First-principles data

Q: What does PBEsol give for tetragonal La12Zn3Al (P4/mmm, no. 123)?
A: The mean atomic volume is 28.6 A^3/atom.

Q: What does MACE-MPA-0 (machine-learned potential) give for Ni2AgPb (I4/mmm)?
A: The formation energy is 0.21 eV/atom.

Task: estimate the HSE06+D3 result for trigonal HfZrTiSe6 (P312, no. 149) (+1.5% biaxial (0001) strain at constant perpendicular cell length).
Answer: computed E_g 0.91 eV

Q: What does r²SCAN give for L21 MnPd2In (+2% equibiaxial strain in (001))?
A: The ⟨σ_∥⟩ (tension positive) is 1.454 GPa.

Task: estimate the PBEsol result for CaPdP (P63/mmc) (+2% biaxial strain in the (10-10) plane, other dimensions held).
Answer: near-Fermi-level density of states (DOS, window half-width ≈ 0.2 eV) 0.617 states/eV per atom, strain energy per atom 8.862 meV atom⁻¹ and ⟨σ_∥⟩ (tension positive) 3.515 GPa

Q: What does HSE06+D3 give for triclinic C22H12S4 (P-1, no. 2)?
A: The lattice parameter along the a axis is 5.973 Å, the unit cell dimension b is 7.992 Å, the c-axis lattice parameter is 18.13 Å, the crystal density is 1.575 g/cm^3, the mean nearest-neighbour distance is 1.230 Å and the distance from sulfur to the closest atom in its first coordination shell is 1.730 Å.
When it is measured, a = 5.929, b = 7.85, c = 18.07 Å (single crystal, 93.2 K, single-crystal X-ray diffraction, on the paper's own axes).

Q: What does HISS+SOC give for monoclinic MgPbZn2Se2S2 (Cm, no. 8)?
A: The computed E_g is 1.98 eV.

Task: estimate the PBEsol result for tetragonal Fe5B2Si (I4/mcm, no. 140) (pressure: 9 GPa).
Answer: net spin moment 0.92 μB/atom
Experiment gives Fe5B2Si (tetragonal Cr5B3 type, I4/mcm) at ambient pressure a saturation moment per atom of 1.133 μB (ceramic, 5 K, SQUID magnetometry).

Task: estimate the r²SCAN result for orthorhombic MnFeZn4 (Immm, no. 71).
Answer: mean atomic volume 13.6 A^3/atom

Task: estimate the SevenNet-0 (machine-learned potential) result for TmMn2Ge2 (I4/mmm) (-3% biaxial strain in the (110) plane).
Answer: strain energy per atom 19.97 meV atom⁻¹ and ⟨σ_∥⟩ (tension positive) -6.529 GPa

Task: estimate the rev-vdW-DF2 result for Ti3WSe3Te5 (P3m1).
Answer: mean atomic volume 24.9 A^3/atom

Q: What does PBEsol give for Fe6O (P-31m)?
A: The near-Fermi-level density of states (DOS, window half-width ≈ 0.2 eV) is 1.149 states/eV per atom, the DOS spin polarization near E_F is -15.44 % and the maximum site-projected spin moment is 2.304 μB.

Q: What does r²SCAN give for NaLiBa2Nb4O12 (I4/mmm) (remark: doubtful: two programs disagree under PBEsol)?
A: The distance from lithium to the closest atom in its first coordination shell is 2.680 Å and the longest Li–X distance (X = first-shell neighbor) is 2.921 Å.

Q: What does HSE06 give for cubic ordered Hf0.5Zr0.5Rh2 (F-43m, no. 216)?
A: The formation energy is -0.72 eV/atom.

Q: What does HSE06 give for tetragonal MgHg2Be2S5 (I-4m2, no. 119)?
A: The formation energy is -0.77 eV/atom.

Task: estimate the LAK result for rhombohedral MgAl2O4 (R3m, no. 160) (uniaxial strain ε = -1.2% along [11-20]).
Answer: computed E_g (direct) 5.929 eV

Q: What does PBEsol give for orthorhombic BaSrMgS2I2 (Cmcm, no. 63)?
A: The average electron effective mass is 0.43 mₑ.

Q: What does PET-OMat-S (machine-learned potential) give for Co3PdPt2 (Amm2) (remark: without LO-TO splitting)?
A: The top zone-centre optical mode is 225 cm⁻¹.

Task: estimate the LDA result for monoclinic Sc3SbSe2Te4 (Pm, no. 6).
Answer: harmonic average of the effective mass of holes over crystal directions 0.558 mₑ

Task: estimate the r²SCAN result for rhombohedral Rh3Ni2 (R-3m, no. 166).
Answer: lattice parameter along the a axis 2.642 Å, c-axis lattice parameter 31.60 Å, crystal density 11.11 g/cm^3 and mean nearest-neighbour distance 2.542 Å

Q: What does HSE12s give for monoclinic KTlO (C2/m, no. 12) (+1.6% strain along [100], no Poisson relaxation)?
A: The computed E_g is 1.82 eV.

Q: What does HSE06 give for hexagonal PbCdSe2 (P6_3mc, no. 186) (uniaxial strain ε = -4.5% along [11-20])?
A: The computed E_g (direct) is 1.647 eV.

Q: What does mBEEF give for trigonal HgBi2 (P-3m1, no. 164)?
A: The near-Fermi-level density of states (DOS, window half-width ≈ 0.2 eV) is 0.303 states/eV per atom and the mean Fermi velocity ⟨v_F⟩ is 6.774 10⁵ m/s.

Task: estimate the PBEsol result for tetragonal Ru4AgGa5 (P4/mmm, no. 123).
Answer: elastic constant C33 221.7 GPa, elastic constant C44 67.19 GPa, Poisson's ratio (Hill) 0.346, longitudinal sound velocity v_l (polycrystalline) 5.124 km s⁻¹, transverse sound velocity v_t of the polycrystalline aggregate 2.484 km s⁻¹ and Debye temperature from elastic constants 345.7 K